Calculated properties

At the r2SCAN+rVV10 level, lithium manganese nitride (Li$_2$MnN$_2$) [I-4, No. 82] shows a largest atomic moment of 2.57 μB, a magnetisation of 0.00 T, a size of the spin polarisation at Fermi level of 0.0 % and a lead of parallel spins over the best other order of -60 meV per magnetic atom.

According to r2SCAN+rVV10, Rb2CuBeCl6 [P21/m] has a largest atomic moment of 0.58 μB, a magnetisation of 0.00 T and a lead of parallel spins over the best other order of -9 meV per magnetic atom.

At the r2SCAN+U level, cesium thallium vanadium fluoride (Cs$_2$Tl$_2$V$_3$F$_{13}$) [P4/mmm, No. 123] shows a largest atomic moment of 1.51 μB, a magnetisation of 0.00 T and a lead of parallel spins over the best other order of -22 meV per magnetic atom.

According to DFT (r2SCAN), Gd2ZrPt2 [R-3] (remark: the magnetic order is undecided) has a largest atomic moment of 7.14 μB, a magnetisation of 0.00 T, a size of the spin polarisation at Fermi level of 0.0 % and a lead of parallel spins over the best other order of 0.0 meV per magnetic atom.

At the r2SCAN+rVV10 level, cesium iron oxide (Cs$_3$FeO$_3$) [P6$_3$/m, No. 176] shows a largest atomic moment of 3.37 μB and a magnetisation of 0.32 T.

According to DFT (r2SCAN), EuPd intermetallic [Cmcm, No. 63] has a largest atomic moment of 6.77 μB, a magnetisation of 1.64 T, a size of the spin polarisation at Fermi level of 87 % and a lead of parallel spins over the best other order of 0.0 meV per magnetic atom.

According to DFT (r2SCAN), EuTiO3 [Imma] has a largest atomic moment of 6.56 μB, a magnetisation of 0.00 T, a size of the spin polarisation at Fermi level of 0.0 % and a lead of parallel spins over the best other order of -5 meV per magnetic atom. Experiment gives EuTiO3 (perovskite, slightly tetragonal at low temperature, I4/mcm) a saturation moment per atom of 1.346 μB (powder, SQUID magnetometry).

According to r2SCAN+U, lithium nickel fluoride (Li$_3$NiF$_5$) [R3m, No. 160] has a largest atomic moment of 1.76 μB, a magnetisation of 0.00 T and a lead of parallel spins over the best other order of -1 meV per magnetic atom.

According to r2SCAN+U+rVV10, rubidium tungsten chloride (Rb$_2$WCl$_6$) [I4/mmm, No. 139] has a largest atomic moment of 1.26 μB, a magnetisation of 0.00 T and a lead of parallel spins over the best other order of -2 meV per magnetic atom.

According to DFT (r2SCAN), Th$_2$Fe$_2$Co$_9$Ni$_6$ intermetallic [R-3m, No. 166] has a largest atomic moment of 2.92 μB, a magnetisation of 1.06 T, a size of the spin polarisation at Fermi level of 55 % and a lead of parallel spins over the best other order of 166 meV per magnetic atom.

According to DFT (r2SCAN), ScVFe4Si4 [Pmc21] has a largest atomic moment of 2.20 μB, a magnetisation of 0.00 T, a size of the spin polarisation at Fermi level of 0.0 % and a lead of parallel spins over the best other order of -57 meV per magnetic atom.

At the r2SCAN+rVV10 level, cobalt manganese selenide (CoMnSe$_2$) [Cm, No. 8] shows a largest atomic moment of 4.15 μB, a magnetisation of 0.00 T and a lead of parallel spins over the best other order of -139 meV per magnetic atom.

According to DFT (r2SCAN), Ba5NiZn2 [Fmmm] has a largest atomic moment of 0.24 μB, a magnetisation of 0.01 T, a size of the spin polarisation at Fermi level of 4 % and a lead of parallel spins over the best other order of 58 meV per magnetic atom.

According to DFT (r2SCAN), MgMnS2 [R-3m] has a largest atomic moment of 4.39 μB and a magnetisation of 0.00 T.

According to DFT (r2SCAN), sodium ruthenium tantalum oxide (Na$_2$RuTaO$_6$) [P2$_1$/c, No. 14] has a largest atomic moment of 1.35 μB, a magnetisation of 0.00 T and a lead of parallel spins over the best other order of -174 meV per magnetic atom.

At the r2SCAN+U level, gallium aluminum chromium oxide (GaAl$_2$CrO$_6$) [Cm, No. 8] shows a largest atomic moment of 2.39 μB and a lead of parallel spins over the best other order of -12 meV per magnetic atom.